Simulation summary

PBEsol gives a neutral Si vacancy (VSi) (site 12 of 13) in ordered Ge0.1875Si0.8125 in Cm, no. 8 (simulation box of 32 atoms) an average outward movement of the atoms coordinating the defect site of -0.208 angstrom and a maximum host-atom displacement of 0.422 angstrom.

PBEsol predicts that the (11-20) surface of MgAl2Si2 in P-3m1 (4.1 Å film) has an E_vac − E_CBM of 4.26 eV.

PBE predicts that ZrMoSi in Fmmm, no. 69 has a near-Fermi-level density of states (DOS, window half-width ≈ 0.2 eV) of 0.778 states/eV per atom.

r²SCAN gives a (001)-oriented surface of Ti2VN3 in I4/mmm, no. 139 (18.8 Å thin film) a work function Φ of 3.03 eV.

PBE+D3(BJ) predicts that a (11-20)-oriented surface of ordered Sn0.25Ge0.75 in R3m, no. 160 (H-passivated thin film, t = 4.2 Å) has an E_vac − E_CBM of 3.05 eV.

HSE06@PBE predicts that a (11-20)-oriented surface of InAlPAs in P3m1, no. 156 (10.3 Å thin film) has a calculated Eg (direct) of 1.974 eV.

PBE predicts that a (001) film of CaO (about 14 Å thick, with Mg for the outermost Ca) has a calculated VBM–CBM gap of 2.90 eV.

LDA gives rock-salt MgSe a compression modulus of 70 GPa. In the lab, it shows a bulk modulus of 62.8 GPa (powder, energy-dispersive X-ray diffraction under pressure).

PBE predicts that the (11-20) surface of Ga2PSb in P3m1 (4.1 Å film) has a surface energy per unit area of 0.32 J m⁻².

LDA gives Bi2SeTe2 in R3m (remark: doubtful: it includes the strain energy of another functional's geometry) an enthalpy of formation of -0.23 eV per atom. As measured, Bi2SeTe2 (R-3m) has a formation enthalpy of -112 kJ/mol, or -0.232 eV/atom.

r²SCAN gives Cd substituting for In in φ-AgIn2 in I4/mcm (6.25% Cd) a near-Fermi-level density of states (DOS, window half-width ≈ 0.4 eV) of 0.353 states/eV per atom.

LDA predicts that Cd substituting for Ga (3-fold site) in Ga2CS in P3m1 (under +2% of biaxial strain in the (0001) plane (on the ordered crystal's own axes), 25% Cd) has a calculated HOMO-LUMO gap of 0.000 eV.

SevenNet-l3i5 (machine-learned potential) predicts that a (10-10)-oriented surface of melonite (NiTe2) (6.6 Å thin film) has a surface energy per unit area of 0.29 J m⁻².

PBE0@PBE gives the (100) surface of In2GaN3 in Cmc21 (15.6 Å film) an E_vac − E_CBM of 4.43 eV.

PBE+D3(BJ) predicts that neutral interstitial Li (Li_i) in Ca2Mg4AsN3 in Cm, no. 8 (simulation box of 50 atoms) has a calculated HOMO-LUMO gap of 0.000 eV.

rigid-ion Morse (force field) gives Sr2SnZrO6 in I4/m, no. 87 a V/N of 13.7 Å3/atom.